Simulation summary

compound	symmetry	case	measured	functional	remark	result
indium gallium oxide InGa3O6	Cm	-	-	r2SCAN, with faces that a learned potential relaxed and DFT didn't	-	formation energy of a 5 nm nanoparticle from MLIP-relaxed slabs (no DFT relaxation) -1.809 eV atom⁻¹
Sc2Mn3Si	P63/mmc	-	-	r2SCAN	-	maximum local magnetic moment 3.20 Bohr magnetons; saturation magnetization 0.34 T; unsigned degree of spin polarisation at EF 8 %; FM stabilisation energy against the most favourable competing order -71 meV per magnetic atom
Gd-Pd-Ga compound GdPd2Ga	Pnma	-	-	r2SCAN	the magnetic order is undecided	maximum local magnetic moment 7.09 Bohr magnetons; saturation magnetization 0.00 T; unsigned degree of spin polarisation at EF 0.00 %; FM stabilisation energy against the most favourable competing order 0.0 meV per magnetic atom
CdAlAsSe	R3m	-	-	r2SCAN+rVV10	-	shear modulus 28 GPa; E 73 GPa
barium indium oxide Ba3In2O6	I4/mmm	(001) slab, against: water	-	r2SCAN	-	semi-local DFT ionization potential (IP) 4.43 eV; electron affinity Eea calculated with a semilocal XC functional 3.03 eV
Sr-Mg-Sn compound SrMg4Sn2	P4_2/mnm	(201) slab	-	r2SCAN	-	WF 3.60 eV
zirconium nitride ZrN	P-6m2	treated as non-magnetic	ZrN (Fm-3m): volume 11.99 Å³/atom (diffraction)	r2SCAN+rVV10	-	mean atomic volume 12.3 Å3/atom
Magnéli phase V7O13	-	-	-	r2SCAN	-	maximum local magnetic moment 1.21 Bohr magnetons; saturation magnetization 0.53 T; unsigned degree of spin polarisation at EF 100 %; FM stabilisation energy against the most favourable competing order 10 meV per magnetic atom
mercury indium gallium sulfide HgInGaS4	I-4	-	-	r2SCAN+rVV10	-	bulk modulus 40 GPa
potassium manganese fluoride K3Mn2F7	I4/mmm	-	-	r2SCAN+U+rVV10	-	formation enthalpy -3.02 eV atom⁻¹
Ba-Ni-Zn compound BaNiZn2	Cmcm	-	-	the RPA on formation and cohesion (on r2SCAN's orbitals)	-	RPA-calculated E_form -0.21 eV atom⁻¹; RPA atomization energy per atom 2.27 eV atom⁻¹
B2 Se7 Tl2	C2/c	(31-3) slab	-	r2SCAN	-	E_surf 0.16 J m⁻²